First-principles data

We ran DFT-LDA on beta-MoGe2 in I4/mmm and found that its DOS near E$_F$ (about ±0.4 eV) is 0.256 states/eV per atom.
We ran GGA-PBEsol on a Cl3 Cu1 Rb1(100) slab in I4/mcm, no. 140 (t$_{film}$ = 7.0 Å) (remark: doubtful: the k-mesh, or the interpolation on it, may be too coarse) and found that its DOS near E$_F$ (about ±0.2 eV) is 0.063 states/eV per atom.
We ran r2SCAN+D3(BJ) on a two-dimensional crystal of B1 Se1 in P-3m1, no. 164 (3 monolayers) and found that its energy of cleavage is 0.30 J m⁻².
When an Au1 La1 O1(101) slab in P4/nmm, no. 129 (t$_{film}$ = 3.5 Å) is calculated with MACE-MPA-0+D3(BJ) (machine-learned potential), the E$_{surf}$ is 1.00 J m⁻².
When Co5 Se8 in F-43m, no. 216 is calculated with GGA-PBEsol (remark: without LO-TO splitting), the maximum zone-center phonon frequency (no LO-TO splitting) is 297 1/cm.
When a neutral Mg-on-Au antisite defect ($\mathrm{Mg_{Au}}$) in Ag1 Au1 Ba1 Mg1 in R3m, no. 160 (supercell size: 32 atoms) is calculated with r²SCAN, the mean outward NN displacement Δr around the defect is 0.049 Å and the largest host-atom relaxation distance is 0.127 Å.
When Co4 Ti5 W1 in P4/mmm, no. 123 is calculated with GGA-PBEsol, the elastic constant C$_{33}$ is 311.3 GPa, the elastic constant C$_{44}$ is 59.29 GPa, the Hill-averaged Poisson ratio is 0.370, the v$_L$ (polycrystal) is 5.708 km/s, the polycrystalline transverse sound velocity is 2.591 km/s and the θ$_D$ from the mean sound velocity is 367.6 K.
When Pb2Cd6Se5Te3 in P1 is calculated with mBJ, the computed largest gap near E$_F$ is 1.712 eV and the computed gap between the highest occupied and lowest unoccupied levels is 1.712 eV.
We ran HSE on Bi2 U1 in P4/nmm, no. 129 (remark: not the ground state; doubtful: it includes the strain energy of another functional's geometry) and found that its formation energy per atom is -0.46 eV/atom. In the lab, Bi2 U1 (P4/nmm) shows a formation enthalpy of -102.5 kJ/mol (298 K).
When a thin film exposing the (0001) face of Pt3 Zn2 (roughly 11 Å in thickness, a {111} face of the cubic parent, outermost platinum substituted with rhodium) is calculated with sX-LDA, the DOS near E$_F$ (about ±0.2 eV) is 0.347 states/eV per atom.
When Mo incorporated on the vanadium sublattice ($\mathrm{Mo_{V}}$) in Rh3 V1 in Pm-3m, no. 221 (site fraction 1/8) is calculated with HSE, the substitution energy is 0.85 eV.
When Ca1 Cr2 O6 in C2/m, no. 12 is calculated with LAK, the highest spin moment of any atom is 1.139 Bohr magnetons.
When Cd4Te2SSe in Cm is calculated with r²SCAN, the formation energy per atom is -0.64 eV/atom.
We ran r²SCAN on a C1 N3 Nb3 Zr1(11-20) slab in P3m1, no. 156 (t$_{film}$ = 6.1 Å) and found that its DOS near E$_F$ (about ±0.2 eV) is 0.584 states/eV per atom.
We ran GGA-PBEsol on a thin film exposing the (100) face of As1 Ba1 F1 Mg1 (thickness ≈ 11 Å, indices referred to the ordered cell, P substituted for the outermost As) and found that its nearest-neighbor distance averaged over all atoms is 2.549 Å, its vertical height h between the lowest and highest atoms is 8.581 Å and its substituent–host NN distance in the slab is 2.459 Å.
We ran DFT-LDA on PbSnO3 in C2/m and found that its computed E$_{gap}$ is 1.91 eV. Experimentally, PbSnO3 (Fd-3m) has a band gap of 2.8 eV (powder, UV-vis diffuse reflectance).